At the r2SCAN+rVV10 with independent particles and HSE06's gap level, monoclinic Nb3Se5Br7 (space group #11) shows a high-frequency dielectric constant ε_∞ in the independent-particle approximation of 6.53, a maximum theoretical power conversion efficiency (PCE) of a solar absorber layer 500 nm thick of 11.2 % and an absorption coefficient at 589 nm of 0.06 per μm. According to r2SCAN+rVV10, Al5GeSb4 (space group I-4) has an atomic volume of 28 Å3/atom. According to r2SCAN+rVV10, trigonal Tl6O2Se (space group #157) has an E_f of -0.6 eV per atom. At the Boltzmann equation in r2SCAN level, monoclinic KGaSnO4 (space group #11) (temperature: 300) shows a r2SCAN BTE lattice thermal conductivity at 300 K, averaged over x, y and z of 5.24 W m⁻¹ K⁻¹, a lowest directional κ_L at 300 K (r2SCAN) of 2.33 W m⁻¹ K⁻¹, a κ_L,max/κ_L,min (r2SCAN, 300 K) of 2.9, a mean phonon Γ/ω (r2SCAN, 300 K) of 2.5 % and an off-diagonal share of the lattice thermal conductivity at 300 K from r2SCAN Boltzmann transport of 6 %. According to r2SCAN+rVV10, tetragonal YbB2S4 (space group #97) has a ρ of 4.46 g/cm^3, a decomposition energy ΔE_d (compound minus competing phases) of 33 meV/atom and an E_coh of 4.93 eV per atom. Experiment gives NaVO3 (Cc) a volume of 13.74 Å³/atom (diffraction). According to DFT-PBEsol, rhombohedral NaVO3 (space group #148) has an atomic volume of 11 Å3/atom. In the lab, Hf0.5Ti0.5O2 (orthorhombic, Pbcn) shows a refractive index of 2.2 (film, at 550 nm, annealed, XPS Hf:Ti 0.38:0.62). At the r2SCAN, of the electrons alone, at long wavelengths level, monoclinic ordered Hf0.5Ti0.5O2 (space group #13) shows a refractive index n of 2.321 and a double refraction of 0.136. According to DFT-r2SCAN, trigonal Mg2Ga2Se2S3 (space group #164) has an electronic part of the relative permittivity at the r²SCAN level of 5.60. According to r2SCAN, static, by perturbation theory, rhombohedral Ca2ScNbO6 (space group #146) has a powder average of the second-order non-linear coefficient d at zero frequency of 3.20 pm/V and a maximum static SHG coefficient for parallel polarizations of 6.14 pm/V. At the r2SCAN+rVV10 level, orthorhombic XeO2F2 (space group #63) shows a net magnetic moment μ of 0.0 μB/atom. At the DFT-HSE06 level, tetragonal Li2ZnF4 (space group #121) shows a theoretical energy gap of 7.5 eV. According to r2SCAN+rVV10, tetragonal YTl2O (space group #129) has a ρ of 9.81 g/cm^3, a decomposition energy ΔE_d (compound minus competing phases) of 25 meV/atom, an E_coh of 4.69 eV per atom and an electronic density of states at the Fermi level N(E_F) of 0.27 per eV per atom. According to r2SCAN+rVV10, monoclinic TlSH (space group #11) has a theoretical smallest direct band-gap energy E_g,dir of 1.75 eV. At the r2SCAN+rVV10 level, hexagonal CsPd2Br6Cl3 (space group #187) shows an E_f of -0.6 eV per atom. At the DFT-HSE06 level, rhombohedral KBS2 (space group #167) shows a theoretical energy gap of 3.8 eV. According to r2SCAN+rVV10, rhombohedral Ba3Pb6As4S15 (space group #160) has a lowest Γ-point optical vibrational wavenumber of 25 cm^-1 and a frequency of the highest optical mode at the Γ point (LO–TO splitting included) of 364 cm^-1. At the DFT-r2SCAN level, 3R beta-CuSCN (space group #160) shows an optical dielectric constant of 4.68. At the a fit to the RPA's screening (on r2SCAN's bands) level, trigonal CaGa2Se2Br2 (space group #156) shows a screening wave vector of 1.17 Å⁻¹. Measurements on InTeBr (P21/c) find a volume of 34.31 Å³/atom (diffraction). According to r2SCAN+rVV10, orthorhombic InTeBr (space group #58) has an atomic volume of 34 Å3/atom. At the DFT-r2SCAN level, trigonal MgMoTe2Br2 (space group #156) shows a conduction-band effective mass of 0.79 mₑ. According to DFT (LDA), cubic MgPtSn (space group #216) has an E_f of -0.7 eV per atom. According to r2SCAN+rVV10, orthorhombic InBF4 (space group #60) has a ρ of 3.66 g/cm^3 and an E_coh of 4.81 eV per atom. At the r2SCAN+rVV10 level, monoclinic FeAlO2(OH)2 (space group #6) shows a net magnetic moment μ of 0.0 μB/atom. According to anisotropic Eliashberg theory in PBEsol, inverse perovskite Sc3AlN has a T_c obtained by solving the anisotropic Eliashberg equations of 0.0 K.